Computed values

crystal  symmetry  case  method  remark  result  lab value
Ba1 Br1 Sb1  Fdd2, #43  (010) surface, 7.7 Å slab  PET-OMat-S+D3(BJ) (machine-learned potential)  -  E_surf 0.40 J m⁻²  -
η-AuSn₄  Ccce, #68  (001) surface, 12.9 Å slab  DFT-PBE  doubtful: it includes the strain energy of another functional's geometry  E_surf 0.44 J m⁻²  -
SnSb  Pmna  -  PBE+D3  doubtful: it includes the strain energy of another functional's geometry  heat of formation 0.06 eV atom⁻¹  -
CdZnSe2  P-4m2  neutral H interstitial, 32-atom cell  DFT (LDA)  -  calculated largest energy gap near the Fermi level 0.685 eV; calculated HOMO-LUMO energy gap ΔE_HL 0.000 eV  undoped CdZnSe2 (alloy, F-43m): band gap = 2.1 eV (experimental value quoted from Adachi's 2009 compilation)
ordered In₀.₆Ga₀.₄P  I-4m2, #119  (100) surface, 6.1 Å slab  DFT-PBE  -  E_surf 0.67 J m⁻²  -
InAlO3  R3m  (11-20) surface, 11.4 Å film  HSE06@PBE  -  calculated direct band gap 3.261 eV  -
Ge1 Si5  I-4m2, #119  neutral interstitial germanium (Geᵢ), 30 atoms/cell  DFT-r2SCAN  -  calculated largest energy gap near the Fermi level 0.688 eV; calculated HOMO-LUMO energy gap ΔE_HL 0.000 eV  -
ordered RuGe₀.₂₅Si₀.₇₅  R3, #146  gallium at the germanium position (Ga_{Ge}), 1 out of 4  DFT-r2SCAN  -  substitutional energy -0.17 eV  -
Mg3S2Se  P31m  -  PET-MAD-S 1.6 (machine-learned potential)  -  volume per atom 23.9 Å³ per atom  -
NbCoPb  F-43m  -  DFT-PBEsol  -  volume per atom 17.8 Å³ per atom  -
Ba3 O5 Si1  I4/mcm, #140  -  DFT (LDA)  doubtful: it includes the strain energy of another functional's geometry  heat of formation -3.23 eV atom⁻¹  -
O3-NaCoO₂  R-3m, #166  -  DFT-PBEsol  -  calculated direct band gap 0.939 eV  -
Al1 As3 Ga2  Imm2, #44  (100) surface, 8.0 Å slab  HSE06@PBE  -  calculated bandgap 1.75 eV  -
As3 Sn4  R-3m, #166  neutral interstitial tin (Snᵢ), in the tin-rich limit, using a cell of 28 atoms  DFT-PBE  -  E_form 1.78 eV  -
O6 Si1 Sn1 Zn2  R3, #146  neutral vacancy on the tin sublattice (V_{Sn}), relative to the pure elements, supercell of 40 atoms  DFT-PBE  -  E_form 8.40 eV  -
ordered GeS₀.₄Te₀.₆  Cm, #8  -  DFT-PBE  -  hole effective mass (harmonic mean over directions) 0.070 m0  -